First-principles data

| Compound | Symmetry | expt. | Method | Remark | Result |
|---|---|---|---|---|---|
| Si2PF11 | No. 156 | - | G0W0 with the Bethe-Salpeter equation (from r2SCAN) | estimated for the indirect exciton, with the direct one at 8.26 eV | calculated G0W0+BSE optical gap 7.77 eV |
| CaLa2Te4 | I-42d | - | G0W0 with the Wannier-Mott model (from r2SCAN) | with the binding by the Wannier-Mott model | calculated G0W0+BSE optical gap 2.18 eV |
| PbBrCl3 | No. 12 | - | G0W0 with the Bethe-Salpeter equation (from r2SCAN) | estimated for the indirect exciton, with the direct one at 2.85 eV | calculated G0W0+BSE optical gap 2.70 eV |
| RbPb(CO3)F | No. 187 | band gap 4.1 eV (powder, 295 K, diffuse reflectance absorption edge) | G0W0 with the Bethe-Salpeter equation (from r2SCAN) | estimated for the indirect exciton, with the direct one at 5.26 eV | calculated G0W0+BSE optical gap 4.80 eV |
| K2Ti(BO3)2 | No. 166 | - | G0W0 with the Bethe-Salpeter equation (from r2SCAN) | - | calculated G0W0+BSE optical gap 3.34 eV; G0W0-BSE energy of the first direct exciton 3.34 eV; calculated electron–hole binding energy counted in the optical gap E_opt 1.08 eV |
| Ba2GaSbO6 | Fm-3m | - | G0W0 with the Wannier-Mott model (from r2SCAN) | with the binding by the Wannier-Mott model | calculated G0W0+BSE optical gap 2.46 eV |
| MoO3 | No. 161 | MoO3 (orthorhombic alpha-MoO3, Pnma): band gap 3.2 eV | G0W0 with the Bethe-Salpeter equation (from r2SCAN) | estimated for the indirect exciton, with the direct one at 3.49 eV | calculated G0W0+BSE optical gap 3.39 eV |
| MgTi5As2O16 | No. 65 | - | G0W0 with the Bethe-Salpeter equation (from r2SCAN) | - | calculated G0W0+BSE optical gap 3.15 eV; G0W0-BSE energy of the first direct exciton 3.15 eV; calculated electron–hole binding energy counted in the optical gap E_opt 0.35 eV |